Computed values

ordered Ta0.375Nb0.625 [Pmmm], at the lattice parameters of Ta3Mo5 / MS2 / DOS within ~0.2 eV of E_F 1.287 states/eV per atom
VSnS4 [Cmmm] / GGA-PBE / DOS within ~0.2 eV of E_F 0.367 states/eV per atom / degree of spin polarisation around E_F 68.10 % / maximum atom-resolved spin moment 1.133 Bohr magnetons
LuPtIn2 [P4/mmm] / vdW-DF-cx / DOS within ~0.2 eV of E_F 0.537 states/eV per atom / mean Fermi speed 6.957 10⁵ m/s
NaYBi6 [P4/mmm], under 6 GPa pressure / GGA-PBE / DOS within ~0.2 eV of E_F 0.437 states/eV per atom
BiTaSe4, sheet / GGA-PBEsol / DOS within ~0.2 eV of E_F 0.300 states/eV per atom
Cu3HgC [Pm-3m], +2.4% isotropic strain within the (001) plane / GGA-PBEsol / DOS within ~0.2 eV of E_F 0.311 states/eV per atom
ordered NiZnSb0.5As0.5 [P4mm], ε = -1.5% along [001], all other strain components zero / optB88-vdW / DOS within ~0.2 eV of E_F 0.433 states/eV per atom
CoPdPt [P3m1] / PW91 / DOS within ~0.2 eV of E_F 1.116 states/eV per atom / mean Fermi speed 3.661 10⁵ m/s / degree of spin polarisation around E_F -66.00 % / maximum atom-resolved spin moment 2.010 Bohr magnetons
Ti2NF2Cl [Pmmm], ε = -3% along [010], all other strain components zero / GGA-PBE / DOS within ~0.2 eV of E_F 0.450 states/eV per atom
Au / r²SCAN / DOS within ~0.2 eV of E_F 0.271 states/eV per atom / mean Fermi speed 14.19 10⁵ m/s
PbSi3 [Fmm2] / LDA (remark: doubtful) / DOS within ~0.2 eV of E_F 0.076 states/eV per atom
WMoIrCu [Pmm2] / GGA-PBEsol / DOS within ~0.2 eV of E_F 0.663 states/eV per atom / mean Fermi speed 4.114 10⁵ m/s / ħω_p (directional average) 5.028 eV / orientation-averaged ρλ product 9.392 10⁻¹⁶ Ω m²
Ti [Fm-3m] / PBE+SOC / DOS within ~0.2 eV of E_F 1.724 states/eV per atom / mean Fermi speed 3.363 10⁵ m/s
Ni3CuSn2 [P-6m2] / LDA / DOS within ~0.2 eV of E_F 0.435 states/eV per atom
Pd2InBi [Pmn21] / MS2 / DOS within ~0.2 eV of E_F 0.429 states/eV per atom
Ru4Pt [P-3m1] / LAK / DOS within ~0.2 eV of E_F 0.917 states/eV per atom
TaO2 [I41/amd], at 6 GPa / r²SCAN / DOS within ~0.2 eV of E_F 0.197 states/eV per atom
ZrCuSiAs [P4/nmm] / r²SCAN / DOS within ~0.2 eV of E_F 0.161 states/eV per atom
In3NPAs [P3m1], -1.5% [0001] uniaxial strain / PBE+D3(BJ) / DOS within ~0.2 eV of E_F 0.115 states/eV per atom / strain energy per atom 1.758 meV atom⁻¹ / σ (uniaxial, tension positive) -1.639 GPa
ordered Nb0.8Ta0.2N [P-6m2], ε = +2% along [0001], all other strain components zero / GGA-PBEsol / DOS within ~0.2 eV of E_F 0.083 states/eV per atom / strain energy per atom 10.17 meV atom⁻¹ / σ (uniaxial, tension positive) 15.49 GPa
AlSbP2I2 [P2/m] / GGA-PBE / DOS within ~0.2 eV of E_F 0.468 states/eV per atom
Ag2O3 [Pn-3m] / WC / DOS within ~0.2 eV of E_F 0.706 states/eV per atom
MnTe [P63/mmc], under 3 GPa pressure / GGA-PBE (remark: doubtful) / DOS within ~0.2 eV of E_F 0.471 states/eV per atom
ZrVWC2 [R3m], +1.2% isotropic strain within the (0001) plane / GGA-PBEsol (remark: doubtful: the k-mesh, or the interpolation on it, may be too coarse) / DOS within ~0.2 eV of E_F 0.322 states/eV per atom
Co6HgSn [R-3m] / WC / DOS within ~0.2 eV of E_F 1.405 states/eV per atom / degree of spin polarisation around E_F -69.87 % / maximum atom-resolved spin moment 1.749 Bohr magnetons
RbCuVN2 [P-4m2] / r²SCAN / DOS within ~0.2 eV of E_F 0.263 states/eV per atom / degree of spin polarisation around E_F 97.16 % / maximum atom-resolved spin moment 1.096 Bohr magnetons
RhSi [P21/c], -1.2% [001] uniaxial strain / GGA-PBE (remark: doubtful: the average over energy may be far from the value at the Fermi level itself, and can even change the other way) / DOS within ~0.2 eV of E_F 0.089 states/eV per atom
TiCoCu2 [Pmmm], -0.75% [100] uniaxial strain / GGA-PBE / DOS within ~0.2 eV of E_F 0.606 states/eV per atom / mean Fermi speed 3.245 10⁵ m/s / degree of spin polarisation around E_F -18.42 % / maximum atom-resolved spin moment 0.632 Bohr magnetons / strain energy per atom 0.314 meV atom⁻¹ / σ (uniaxial, tension positive) -1.180 GPa
Ag4GeSiSb4 [Amm2] / r²SCAN / DOS within ~0.2 eV of E_F 0.313 states/eV per atom
KMoSO [R3m] / WC / DOS within ~0.2 eV of E_F 0.445 states/eV per atom / mean Fermi speed 4.377 10⁵ m/s
CrTaS4 [P-6m2], under 1 GPa pressure / rev-vdW-DF2 / DOS within ~0.2 eV of E_F 0.434 states/eV per atom
MnP [P63/mmc], at the lattice parameters of MnAs / r²SCAN / DOS within ~0.2 eV of E_F 0.491 states/eV per atom / mean Fermi speed 4.608 10⁵ m/s / degree of spin polarisation around E_F 8.68 % / maximum atom-resolved spin moment 3.337 Bohr magnetons; vs experiment: unstrained MnP (Pnma): ordered moment = 1.3 μB (for Mn)